First-principles data

compound	space group	system	method	remark	calculated smallest valence-to-conduction band gap at the same k-point [eV]	measured
orthorhombic AgMgCuS₂	Pccm, No. 49	at 1.5 GPa	DFT-HSE06	-	3.371	-
trigonal Mg₂Zn₆S₅Se₃	P3m1, No. 156	-	optB88-vdW	-	1.814	-
magnesium metasilicate post-perovskite	-	-	TM	-	5.167	MgSiO3 (enstatite, Pbca): band gap = 8.8 eV (300 K, normal-incidence specular reflectance)
orthorhombic AlB₂P₂As	Imm2, No. 44	-0.5% biaxial strain in the (100) plane	DFT-PBEsol	doubtful: the gap is so narrow that the bands may be crossed or inverted	0.225	-
rhombohedral In₂Al₅As₄P₃	R3m, No. 160	+1% biaxial strain in the (0001) plane, other dimensions held	DFT-HSE06	-	1.870	-
tetragonal Ba₂Zn₂PSbF₂	P4mm, No. 99	-	r2SCANh	-	0.641	-
trigonal LiAlSe₂ (lithium aluminum selenide)	P3̄m1, No. 164	on the lattice of LiAlS2	DFT (LDA)	-	2.787	unstrained LiAlSe2 (Pna21): band gap = 3.6 eV (powder, optical band gap)
monoclinic Pb₄Se₃S	Cm, No. 8	on the lattice of Sn4Se3S	r2SCANh	-	1.916	-
rhombohedral MgCN₂ (magnesium cyanamide)	R3̄m, No. 166	+1% biaxial strain in the (0001) plane	GW (G₀W₀@PBEsol)	-	6.478	-
tetragonal Mg₃BN₃ (magnesium boron nitride)	P4/mmm, No. 123	-2% biaxial strain in the (001) plane	N12-SX	-	1.879	-
triclinic LaTeO₃F	P1̄, No. 2	-0.5% uniaxial strain along [100]	DFT-HSE06	-	5.195	-
rocksalt strontium selenide	Fm3̄m, No. 225	-	DFT-HSE06	-	3.753	smallest direct gap = 4.47 eV (NaCl type, single crystal, 2 K, direct gap at X point)
orthorhombic BiN₂F₅	Immm, No. 71	on the lattice of SbN2F5	DFT (LDA)	-	2.670	-
trigonal CsNaPH	P3m1, No. 156	-	DD-r2SCANH	-	2.654	-
YGaF6	Fm-3m	-	DFT (LDA)	-	6.533	-
KIrS2	P-3m1	-	HSE12	-	2.943	-